Calculated properties

| Crystal | Space group | System | measured | Functional | IP [eV] |
|---|---|---|---|---|---|
| Ta3N5 | Cmcm | (100) surface, ending in Ta3N5 over Ta3N5, from the bulk band edges | Ta3N5 (orthorhombic, Cmcm): ionisation energy 6.2 eV (nanostructure, UPS) | HSE06 hybrid DFT | 6.1 |